Simulation summary

DFT (r2SCAN) predicts that BaB<sub>2</sub>ZrO<sub>6</sub> in R-3, No. 148 has a calculated electronic band gap of 4.9 eV.
hybrid DFT (HSE06) gives LaNaOTe in P4/nmm, No. 129 (in the LaNaOSe lattice) a calculated electronic band gap of 3.0 eV.
r2SCAN+SOC gives NiRu in Pm-3m, No. 221 (in the NiMn lattice) a calculated electronic band gap of 0.0 eV.
PBEsol+DMFT predicts that TaMoSi<sub>2</sub>As<sub>2</sub> in P4mm, No. 99 has a calculated electronic band gap of 0.0 eV.
DFT (r2SCAN) gives KNaTiF<sub>6</sub> in P312, No. 149 (+3% equibiaxial strain in (10-10)) a calculated electronic band gap of 5.6 eV.
hybrid DFT (HSE06) gives ScY4N5 in I4/m (on the lattice of ScIn4N5) a calculated electronic band gap of 0.8 eV.
hybrid DFT (HSE06) gives In<sub>5</sub>Al<sub>2</sub>As<sub>4</sub>Bi<sub>3</sub> in R3m, No. 160 a calculated electronic band gap of 0.0 eV.
hybrid DFT (HSE06) predicts that YInSSe in R3m, No. 160 has a calculated electronic band gap of 1.2 eV.
SCAN+rVV10 gives Zn<sub>3</sub>CoN in P4/mmm, No. 123 (+2% uniaxial strain parallel to [001]) a calculated electronic band gap of 0.0 eV.
DD-RSH-CAM gives BaSrCaF<sub>6</sub> in Imm2, No. 44 a calculated electronic band gap of 12.7 eV.
DFT (r2SCAN) gives Cd<sub>3</sub>SeC<sub>3</sub> in P-6m2, No. 187 a calculated electronic band gap of 0.0 eV.
DD-r2SCANH predicts that Li<sub>2</sub>PbGeS<sub>4</sub> in I-42m, No. 121 (-2.4% uniaxial strain parallel to [001]) has a calculated electronic band gap of 3.5 eV. In experiments on unstrained Li2PbGeS4 (I-42m), the optical gap is 2.41 eV (reported as an indirect gap, at an unstated temperature).